First-principles data

trigonal HfPtS2Se2 (#156) by PBE+D3(BJ) -> average volume per atom 21.9 A^3/atom
Ag3Cu3In2 (Pmm2) by PET-OMat-S (machine-learned potential) -> average volume per atom 16.7 A^3/atom
Li3N-type Na3N by PBE+D3(BJ) -> average volume per atom 19.6 A^3/atom; vs measured: Na3N (Pm-3m): volume = 26.37 Å³/atom (293 K, diffraction)
Ni2AuAlSb2 (R3m), -3.6% biaxial strain in the (0001) plane by DFT-PBEsol -> average volume per atom 17.1 A^3/atom
hexagonal Hf2P (#189) by DFT-r2SCAN -> average volume per atom 17.7 A^3/atom
monoclinic TiNbCN (#8) by DFT-PBEsol -> average volume per atom 10.2 A^3/atom
cubic LuIn3 (#221) by DFT-PBEsol -> average volume per atom 23.2 A^3/atom; vs measured: volume = 23.59 Å³/atom (diffraction)
orthorhombic FeCoNi (#44), -2% uniaxial strain parallel to [100] by MACE-MPA-0 (machine-learned potential) -> average volume per atom 11.2 A^3/atom